Simulation summary

hcp Pt (space group P63/mmc) / PBE (remark: without LO-TO splitting) / highest Γ-point phonon frequency 172 cm^-1
A15 Ti3Ir (space group Pm-3n) / PBE (remark: without LO-TO splitting) / highest Γ-point phonon frequency 318 cm^-1
ScInSi2O7 (space group C2) / PBE (remark: without LO-TO splitting) / highest Γ-point phonon frequency 1107 cm^-1
B3NPAs (space group P3m1) / SevenNet-l3i5 (machine-learned potential) (remark: without LO-TO splitting) / highest Γ-point phonon frequency 1119 cm^-1
Hg2AsF (space group P-6m2) / PET-MAD-S 1.6 (machine-learned potential) (remark: without LO-TO splitting) / highest Γ-point phonon frequency 216 cm^-1
NbP (space group I41md), -3% (110) biaxial strain / PET-OMat-S (machine-learned potential) (remark: without LO-TO splitting) / highest Γ-point phonon frequency 428 cm^-1 [observed: unstrained NbP (I41md): highest zone-centre phonon 391 cm⁻¹ (single crystal, Raman at room temperature)]
rock-salt ScSe (space group Fm-3m), +2.4% uniaxial strain along [111], other dimensions held / MACE-MPA-0 (machine-learned potential) (remark: without LO-TO splitting) / highest Γ-point phonon frequency 182 cm^-1
hexagonal Ag2O (space group P-3m1), +3% (0001) biaxial strain / PET-MAD-S 1.6 (machine-learned potential) (remark: without LO-TO splitting) / highest Γ-point phonon frequency 309 cm^-1 [observed: unstrained Ag2O (Pn-3m): highest zone-centre phonon 540 cm⁻¹ (powder, 300 K, far-infrared absorption)]
Zn2SeTe (space group R3m), -2% uniaxial strain along [0001] / PBEsol (remark: without LO-TO splitting) / highest Γ-point phonon frequency 220 cm^-1
SnSrTi2O6 (space group Fm-3m) / MACE-MPA-0 (machine-learned potential) (remark: without LO-TO splitting) / highest Γ-point phonon frequency 797 cm^-1
MgPb2TeO6 (space group Fm-3m) / r2SCAN (remark: without LO-TO splitting) / highest Γ-point phonon frequency 776 cm^-1 [observed: highest zone-centre phonon 761 cm⁻¹ (powder, Raman)]
cubic perovskite PbMoO3 (space group Pm-3m) / PET-OMat-S (machine-learned potential) (remark: without LO-TO splitting) / highest Γ-point phonon frequency 525 cm^-1